DFT results

Crystal; Symmetry; System; Method; Remark; Result; measured
Cu₂CaGe; P6₃/mmc; (101̄0) surface, 3.6 Å slab; r2SCAN+SOC; doubtful; density of states within about 0.2 eV of the Fermi level 0.336 states/eV per atom; -
SnCdO₃; Pnma; -; r2SCAN+D3(BJ)-ATM; -; "calculated widest gap near the Fermi level 1.667 eV; calculated gap between filled and empty levels 1.667 eV"; optical gap 3.0 eV (at an unstated temperature)
EuOF; R-3m; (0001) surface, 12.8 Å film; BEEF-vdW; -; net magnetic moment 2.0 μB per atom; -
CaMg2Y3; P4/mmm; Cd substituting for Mg, 1 in 8; SevenNet-l3i5 (machine-learned potential); -; substitution energy -0.6 eV; -
Pt₅Pd₃Mo₄; C2; -; rMS-RPBEl; doubtful: it includes the strain energy of another functional's geometry; energy of mixing from MoPt2 and MoPd2 in the Immm structure -17.90 meV/atom; -
AlYMgGe₂; P3m1; (112̄0) surface, 4.2 Å slab; r2SCAN+SOC; doubtful: it includes the strain energy of another functional's geometry; surface energy 1.0 J/m²; -
Si₄C; I4₁/amd; (110) surface, 9.9 Å slab; HSE12s; -; calculated band gap 0.0 eV; Si0.8C0.2 (alloy, amorphous): band gap 2.0 eV (film, plasma-deposited from SiH4 and C2H4)
Ti2Co2Al; P4/mbm; -; r2SCAN; -; volume 13 Å³ per atom; -
SnSSe; -; Bi_S in a sheet, substitution level 1/12; PBEsol; -; "net spin moment of the cell 1 μB; largest spin moment on one atom 0.217 μB"; -
Al₂CoTi; R3̄m; (112̄0) surface, 8.3 Å slab; r2SCAN; -; work function 3.7 eV; -
VNiPtSi3; I212121; -; r2SCAN; doubtful: the reference from which the result counts may be unsound; energy of mixing from VNi2Si3 and VPt2Si3 in the P-4m2 structure 8.218 meV/atom; -
SnAgSc; P6₃mc; Sb_Sn, substitution level 1/12; HISS; -; density of states within about 0.4 eV of the Fermi level 0.231 states/eV per atom; -
AlAu₆MgBa₂; R3̄m; (101̄0) surface, 7.9 Å slab; PBEsol; -; surface energy 0.8 J/m²; -
CdLiRb₂F₆; Fm3̄m; neutral Rbᵢ, simulation box of 40 atoms; mBEEF; doubtful: the average over energy may be far from the value at the Fermi level itself, and can even change the other way; density of states within about 0.4 eV of the Fermi level 0.546 states/eV per atom; -
GeO; -; P_O in a sheet, substitution level 1/16; PBEsol; -; work function 5.1 eV; -
Al₂NiO₄ spinel; -; Sn_Al, substitution level 1/16; r2SCAN+rVV10; -; "spin polarisation near the Fermi level -100 %; net spin moment of the cell 15 μB"; -